DFT results

Crystal & Symmetry & Case & Functional & Remark & Result & lab value \\
\hline
magnesium orthogermanate & No. 164 & - & DFT-PBEsol & - & lowest optical phonon at the zone centre (negative if imaginary) 121.6 cm⁻¹; mean electronic relative permittivity 3.165; long-wavelength refractive index (mean over directions) 1.779; birefringence (extraordinary less ordinary index) 0.068 & Mg2GeO4 (Fd-3m): refractive index = 1.769 (powder, at 589 nm, grain immersion in white light) \\
Ti2Pd4Ni2B & I4/mmm & - & DFT-HSE06 & - & net moment 0.34 μB/atom & - \\
NbHf$_3$CN$_3$ & No. 38 & - & DFT-PBEsol & doubtful: two programs disagree under PBEsol & bulk modulus 283 GPa & - \\
strontium dioxide & No. 62 & (010) plane strained biaxially by +1.5% & DFT-PBEsol & - & energy relative to the unstrained cell 2.814 meV/atom; mean in-plane stress, positive in tension 1.839 GPa & - \\